According to DFT (PBEsol), HgTe (mercury(II) telluride) (No. 216) (remark: without LO-TO splitting) has a highest-frequency Γ mode without LO–TO splitting of 111 cm-1. Measurements on HgTe (zinc blende, F-43m) find a highest zone-centre phonon of 116 cm⁻¹ (film, 1.5 K, resonant Raman scattering).
At the DFT (PBEsol) level, AuSbS₂ (No. 160) (remark: without LO-TO splitting) shows a highest-frequency Γ mode without LO–TO splitting of 331 cm-1.
At the SevenNet-l3i5 (machine-learned potential) level, Ga₄O₄TeSe (No. 65) (remark: without LO-TO splitting) shows a highest-frequency Γ mode without LO–TO splitting of 539 cm-1.
According to PET-OMat-S (machine-learned potential), La₄Mn₃FeSi₄ (No. 25) (remark: without LO-TO splitting) has a highest-frequency Γ mode without LO–TO splitting of 359 cm-1.